Computed values

Zr4SnS10 (C2/m)
functional: r2SCAN+D3(BJ)
formation energy per atom: -1.59 eV per atom

Fr3RbK2Bi2 (P3m1), on the lattice of Cs3RbK2Bi2
functional: hybrid DFT (HSE06)
calculated minimum vertical band gap: 0.327 eV

Ga₄Se₃S (Cm), Cm order with 44% unlike pairs
functional: r2SCAN+D3(BJ)
atomic volume: 23.8 A^3/atom

3C-BaRuO₃, at 12 GPa
functional: PET-OMat-S (machine-learned potential)
atomic volume: 12.4 A^3/atom
observed: BaRuO3 (R-3m) at ambient pressure: volume = 13.78 Å³/atom (diffraction)

NpNi₂Si₂ (I4/mmm)
functional: hybrid DFT (HSE06)
remark: not the ground state
net spin moment: 0.73 μB per atom

AgFeO₂ (P6₃/mmc), spins parallel
functional: r2SCAN-L
net spin moment: 0.25 μB per atom

Mo₂RuNiSi₂ (F-43m)
functional: optPBE-vdW
net spin moment: 0.13 μB per atom

SnNi₃ (I4/mmm)
functional: SevenNet-l3i5 (machine-learned potential)
atomic volume: 13.0 A^3/atom
observed: SnNi3 (Fm-3m): volume = 13.37 Å³/atom (diffraction)

Hg3PdGa2Al3 (P-62m), on the lattice of Mg3PdGa2Al3
functional: DFT (PBEsol)
calculated energy band gap: 0.00 eV

Sr₄MgZnSb₄ (Cm), +0.75% biaxial strain in the (001) plane
functional: evGW0@r2SCAN
calculated minimum vertical band gap: 1.478 eV

Li₁₀Zn₄O₉ (P4₂/nmc), +1.5% biaxial strain in the (001) plane
functional: hybrid DFT (HSE06)
length of lattice vector a: 9.831 Å
lattice parameter c: 4.572 Å
ρ: 3.569 g/cm3
mean nearest-neighbor separation: 1.932 Å
minimum first-shell coordination distance d_min of Zn: 1.985 Å
largest Zn–ligand distance in the first coordination shell: 2.014 Å

TiNi₅ (Cmmm)
functional: hybrid DFT (HSE06)
calculated energy band gap: 0.00 eV

monoclinic Ga₂S₃ (Cc), +2.4% biaxial strain in the (001) plane
functional: hybrid DFT (HSE06)
largest Ga–ligand distance in the first coordination shell: 2.352 Å
relative change in the (001) interplanar spacing: -0.316 %

InGa₃Al₂As₂Sb₄ (P1), +1% uniaxial strain along [010]
functional: DFT (r2SCAN)
calculated energy band gap: 0.61 eV

SnSi₅N₈ (I-4)
functional: vdW-DF3-opt2
formation energy per atom: -0.88 eV per atom

CaLaFe4Ge4 (P4/mmm)
functional: MACE-MPA-0 (machine-learned potential)
remark: doubtful: it relaxed to a cell whose proportions differ from the given one's by over 8%
compression modulus: 74 GPa

VSiGe (P3112)
functional: MS1
remark: doubtful: it includes the strain energy of another functional's geometry
formation energy per atom: -0.26 eV per atom

CdGeIn2O5 (P3m1), on the lattice of CdGeGa2O5
functional: rev-vdW-DF2
calculated energy band gap: 0.37 eV

Y₅Rh₂O₁₂ (C2/m), at 16 GPa
functional: optPBE-vdW
electronic density of states near the Fermi level (within about 0.4 eV): 0.405 states/eV per atom
spin polarization near the Fermi level: -26.08 %
highest spin moment of any atom: 0.730 μB

HfSn3O8 (C2/m)
functional: DFT (r2SCAN)
ρ: 7.496 g/cm3
mean nearest-neighbor separation: 2.062 Å
length of lattice vector a: 9.562 Å
lattice parameter b: 6.421 Å
lattice parameter c: 4.781 Å
conventional unit-cell parameter β: 90.16 degrees

Tl₂CdZnF₆ (Fm-3m)
functional: hybrid DFT (HSE06)
calculated minimum vertical band gap: 5.254 eV
hole conductivity effective mass (directional harmonic mean): 1.957 m_0

Ga₄AlAs₂Sb₃ (Imm2)
functional: PET-OMAD-S (machine-learned potential)
remark: without LO-TO splitting
highest-frequency Γ mode without LO–TO splitting: 333 cm-1

CeCuPb (P63/mmc)
functional: hybrid DFT (HSE06)
calculated energy band gap: 0.00 eV

inverse spinel Mg₂TiO₄ (Imma), +1.5% biaxial strain in the (001) plane
functional: B3LYP
calculated minimum vertical band gap: 4.580 eV